Simulation summary

ordered Si0.5Ge0.5 (Pmma, No. 51), under biaxial strain of -3% in the (010) plane by DFT-PBE => average volume per atom 21.1 A^3/atom
inverse perovskite Ba3PbO, under biaxial strain of -0.8% in the (001) plane by PBE+D3(BJ) => average volume per atom 32.2 A^3/atom; vs measured: unstrained Ba3PbO (Pm-3m): volume 32.54 Å³/atom (diffraction)
kesterite Cu2ZnSnS4, under biaxial strain of +1.6% in the (001) plane by PET-OMat-S (machine-learned potential) => average volume per atom 20.6 A^3/atom; vs measured: unstrained Cu2ZnSnS4 (I-4): volume 20.02 Å³/atom (293 K, diffraction)
ordered MnSe0.5Te0.5 (P4mm, No. 99) by DFT (LDA) => average volume per atom 18.8 A^3/atom
ordered PbS0.5Se0.25Te0.25 (R3m, No. 160), under biaxial strain of -1% in the (0001) plane by DFT-PBE => average volume per atom 29.5 A^3/atom
Ag5FCl4 (I4/mmm), +3% biaxial strain in the (100) plane by PET-OMAD-S (machine-learned potential) => average volume per atom 20.7 A^3/atom
FeCo3 (Cmmm, No. 65), under biaxial strain of -2.4% in the (001) plane by DFT (LDA) (remark: doubtful) => average volume per atom 9.4 A^3/atom
Na5AuO2S (P4/mmm, No. 123), under biaxial strain of -0.8% in the (001) plane by PET-OMAD-S (machine-learned potential) => average volume per atom 19.2 A^3/atom
nevskite (BiSe) (P-3m1, No. 164), under biaxial strain of +1% in the (0001) plane by GFN1-xTB (tight binding) => average volume per atom 26.8 A^3/atom; vs measured: unstrained BiSe (Fm-3m): volume 26.87 Å³/atom (diffraction)
LaYCu2Sb4 (P4mm, No. 99) by DFT (LDA) => average volume per atom 22.6 A^3/atom
MnPdPtNi (Pmmm, No. 47) by PET-OMat-S (machine-learned potential) => average volume per atom 13.9 A^3/atom
Ca3AsCl3 (Pm-3m) by DFT-r2SCAN => average volume per atom 27.2 A^3/atom